DFT results

| Compound | Space group | Theory | Formation energy from the elements [eV/atom] | lab value |
|---|---|---|---|---|
| SrSi2 | P-3m1, No. 164 | DFT (PBE) | -0.4 | SrSi2 (I41/amd): formation enthalpy -120.9 kJ/mol (298 K, Knudsen effusion mass spectrometry and weight loss) |